Calculated properties

According to r2SCAN+U+rVV10, double perovskite CuSr₂TeO₆ has a largest atomic moment of 0.73 μB, a magnetisation of 0.00 T and a lead of parallel spins over the best other order of -4 meV per magnetic atom. In experiments on it, the ordered moment is 0.69 μB (for Cu, at 1.5 K, by neutron diffraction).
According to r2SCAN, HgAg₂GeSeS₃ (Cm, No. 8) has a density of 5.77 g/cm³, an energy above competing phases of 12 meV/atom and a cohesive energy of 2.95 eV/atom.
At the r2SCAN+rVV10 level, Zr₃AsTe₃ (R3m, No. 160) shows a largest atomic moment of 0.16 μB, a magnetisation of 0.03 T, a size of the spin polarisation at Fermi level of 8 % and a lead of parallel spins over the best other order of 5 meV per magnetic atom.
At the r2SCAN level, Li₂SiSe₃ (010) (Cmc2₁, No. 36) shows a surface energy of 0.31 J/m².
At the an optimally tuned hybrid (PBE-based) level, AlCuTe₂ (I4̄2d, No. 122) shows a tuned share of exact exchange at short range of 25.8 % and a spread of the Wannier function that it's tuned on of 5.64 Å².
According to r2SCAN+U, NiTi₂P₃O₁₂ (R3̄c, No. 167) has a density of 3.35 g/cm³ and an energy above competing phases of 28 meV/atom.
According to r2SCAN+rVV10, wurtz-stannite CdAg₂SiS₄ (120) (remark: perhaps lowered by a distortion) has a surface energy of 0.39 J/m².
At the r2SCAN level, SnRhS (P2₁/c, No. 14) shows a volume of 18.8 Å³ per atom.